DFT results

Calculations on RbAg2TlSe2 [P-3m1] with GAM yield a bulk modulus of 23 GPa. With PBEsol, we obtain for NiSe [Cmcm] a volume of 14.7 Å³/atom. When NiSe (P63/mmc) is measured, the volume is 15.55 Å³/atom (diffraction). With r2SCAN, we obtain for V$_{2}$Sn$_{2}$S$_{7}$Se [P3m1] (using the Nb$_{2}$Sn$_{2}$S$_{7}$Se cell parameters) a largest spin moment on one atom of 1.307 μB. With PBE+U, we obtain for K$_{2}$CrAs$_{2}$O$_{8}$ [Pba2] a largest spin moment on one atom of 2.120 μB. With WC, we obtain for body-centered cubic Ge [Im-3m] a volume of 18.5 Å³/atom. In the lab, Ge (Fd-3m) shows a volume of 22.63 Å³/atom (diffraction). With PET-OMat-S (machine-learned potential), we obtain for Fe2Rh3Pt2 [C2/m] (remark: not the ground state) a bulk modulus of 117 GPa. With PBEsol, we obtain for MgRh$_{6}$Ni [C2/m] a spin polarisation near the Fermi level of -4.57 % and a largest spin moment on one atom of 0.345 μB. With r2SCAN, we obtain for Ti$_{2}$SbBi [R-3m] an elastic Debye temperature of 269.0 K. Calculations on TaTiNi2 [P4/mmm] with PBEsol yield a volume of 13.6 Å³/atom. With PBEsol, we obtain for GdO2 [C2/m] an elastic Debye temperature of 375.9 K. Calculations on TiNb4 [C2/m] with PET-OMat-S (machine-learned potential) yield a bulk modulus of 153 GPa. With AM05, we obtain for HfCr$_{3}$Al$_{2}$C$_{2}$ [P3m1] a density of states within about 0.2 eV of the Fermi level of 0.650 states/eV per atom. With MACE-MPA-0 (machine-learned potential), we obtain for Ni$_{5}$PdGe$_{3}$ [Amm2] (remark: doubtful: it relaxed to a cell whose proportions differ from the given one's by over 8%) a volume of 12.8 Å³/atom. With r²SCAN+D3(BJ), we obtain for Magnéli phase V$_{8}$O$_{15}$ (ε = +2.25% along [010], all other strain components zero) a net magnetic moment of 0.43 μB/atom. With mBEEF, we obtain for kotulskite (PdTe) [P63/mmc] (+2.25% shear strain between [0001] and [1-100]) a density of states within about 0.2 eV of the Fermi level of 0.499 states/eV per atom and a mean Fermi velocity of 6.057 10⁵ m/s. With mBJ, we obtain for Cu$_{2}$CdSiS$_{2}$Se$_{2}$ [C2] a mean electron effective mass of 0.23 m_e.